DFT results

r2SCAN+rVV10 predicts that Zn substituting for Al (site 2 of 2) in Al₃Co₄Ta in I4/mmm (1 in every 12 substituted) has an electronic DOS in a window of about ±0.4 eV centered on the Fermi energy of 0.402 states/eV per atom and a max. atomic spin moment m_s of 0.765 μB.
r2SCANh gives Ir substituting for Ru in FeSi-type ruthenium monosilicide (1 in every 16 substituted) (remark: doubtful) a calculated electronic gap between occupied and empty levels of 0.000 eV.
r²SCAN predicts that Ag₃AsCsPRb₂ in R3m has a VRH shear modulus G of 11.19 GPa, a Young's modulus E in the Hill approximation of 29.11 GPa, an enthalpy of mixing ΔH_mix from the R-3m end members CsRb₂Ag₃As₂ and CsRb₂Ag₃P₂ of 0.760 meV/atom, a polycrystalline Poisson's ratio ν (Hill average) of 0.300, a v_L (polycrystal) of 2.788 km/s and a polycrystalline transverse sound velocity of 1.490 km/s.
r²SCAN gives the (110) surface of Sr2ZnPAs in Cmc21 (8.2 Å film) an IP of 3.05 eV.
PET-OMat-S (machine-learned potential) predicts that Rh substituting for Co (site 2 of 3) in B₄Co₅La₂ in Fmmm (1 in every 15 substituted) has a substitution energy of -0.45 eV.
r2SCAN+SOC predicts that the (100) surface of Rh3BSn in I4/mcm (11.4 Å film) has a workfunction of 4.31 eV.
GGA-PBEsol gives the (100) surface of Mo₂V₃W₃ in Immm (4.6 Å thick film) an electronic DOS in a window of about ±0.2 eV centered on the Fermi energy of 1.052 states/eV per atom.
PET-OMat-S (machine-learned potential) predicts that Gd₂InPd₂ in P4/mbm has an average volume per atom of 23.0 Å^3/atom.
MACE-MPA-0 (machine-learned potential) gives Al substituting for Si (next to 6 Fe, 1 Ir and 6 Si) in Fe3IrSi4 in R3 (1 in 16) a substitution energy of 0.09 eV.
vdW-DF3-opt1 predicts that CGe₃Si in C2/m has an electronic DOS in a window of about ±0.4 eV centered on the Fermi energy of 0.090 states/eV per atom.
HSEsol predicts that a (100) slab of I₅In₄Rb (thickness ≈ 11 Å, indexed as {310} in the underlying cubic cell, Li substituted for the outermost In) has a calculated bandgap of 2.54 eV.
r²SCAN predicts that Ga substituting for Al (11-fold site) in Al₅MgPt in P4/mmm (1 in every 20 substituted) has an electronic DOS in a window of about ±0.4 eV centered on the Fermi energy of 0.308 states/eV per atom.
HSE predicts that the (100) surface of GeNi₄Zn₃ in I4/mmm (9.6 Å thick film) has an electronic DOS in a window of about ±0.2 eV centered on the Fermi energy of 0.389 states/eV per atom.
r²SCAN gives a neutral Ir vacancy in IrMo₃Ta₄ in Pmmm (cell size N_atoms = 32) a mean outward NN displacement Δr around the defect of -0.061 angstrom and a maximum host-atom displacement Δr_max of 0.066 angstrom.
HSE gives a neutral Nb vacancy in Co₄NbTi in C2/m (pure-element reservoirs, 36-atom supercell) (remark: doubtful: it includes the strain energy of another functional's geometry) a formation enthalpy of 2.64 eV.
r²SCAN predicts that As₄GeHg₂Sn in Fmm2 has an electronic DOS in a window of about ±0.4 eV centered on the Fermi energy of 0.160 states/eV per atom.
rVV10 gives a two-dimensional crystal of I₃Ni in R-3 (2L) a net magnetic moment μ of 0.25 μ_B/atom.
GGA-PBEsol gives CuK₂Se₄V in Fddd an average volume per atom of 26.4 Å^3/atom. In experiments on it, the volume is 27.39 Å³/atom (293 K, diffraction).
r²SCAN predicts that Sn substituting for Pb (site 3 of 3) in Pb3Cd4S5Se2 in P1 (1 in 6) (remark: doubtful: it includes the strain energy of another functional's geometry) has a substitution energy of 0.54 eV.
GGA-PBEsol gives ilmenite-type cobalt titanate an average volume per atom of 10.0 Å^3/atom. As measured, it has a volume of 10.31 Å³/atom (diffraction).
GGA-PBEsol gives C₇GeSi₈ in Pmm2 an electronic DOS in a window of about ±0.4 eV centered on the Fermi energy of 0.075 states/eV per atom.
optB88-vdW gives Rb2Hg3Sn2S8 in P-1 (remark: doubtful) a hole conductivity effective mass (directional harmonic mean) of 1.607 m₀.
r2SCAN+SOC predicts that NbPd₃Zn₂ in P4/mmm has an electronic DOS in a window of about ±0.4 eV centered on the Fermi energy of 0.401 states/eV per atom.
GGA-PBEsol predicts that a neutral Al vacancy (next to 2 As and 2 P) in Al₂As₅B₄P in Cm (cell size N_atoms = 36) (remark: doubtful) has a total magnetization of the cell of 0.333 μB and a max. atomic spin moment m_s of 0.048 μB.
r²SCAN gives BaCd₂ in Imma an electronic DOS in a window of about ±0.2 eV centered on the Fermi energy of 0.706 states/eV per atom.
r²SCAN predicts that Li₂MnO₆Te in C2 has a calculated maximum gap around the Fermi energy of 2.154 eV and a calculated electronic gap between occupied and empty levels of 2.154 eV.
r²SCAN predicts that GaInLa₆Mn₂S₁₄ in P3 (remark: not the ground state) has a net magnetic moment μ of 0.42 μ_B/atom.
MN15 gives Fr₂PdSe₂ in Immm a calculated maximum gap around the Fermi energy of 3.267 eV and a calculated electronic gap between occupied and empty levels of 3.267 eV.
PET-OMat-S (machine-learned potential) predicts that a neutral C vacancy in AlC₂Zr₅ in P-6m2 (pure-element reservoirs, 32-atom supercell) has a formation enthalpy of 2.49 eV.
TM gives a neutral In vacancy in Al₅As₆In in C2 (cell size N_atoms = 48) a total magnetization of the cell of 2.999 μB and a max. atomic spin moment m_s of 0.255 μB.
GGA-PBEsol gives a (101) slab of Ag₂InSr₂ (thickness ≈ 9 Å, indices referred to the ordered cell, Na substituted for the outermost Sr) a workfunction of 2.90 eV.
Stillinger-Weber (force field) predicts that CdHg₂S₃ in Cmc2₁ has a VRH shear modulus G of 29.35 GPa, a Young's modulus E in the Hill approximation of 76.66 GPa, a polycrystalline Poisson's ratio ν (Hill average) of 0.306, a v_L (polycrystal) of 3.947 km/s, a polycrystalline transverse sound velocity of 2.086 km/s and a Debye temperature from elastic constants of 237.4 K.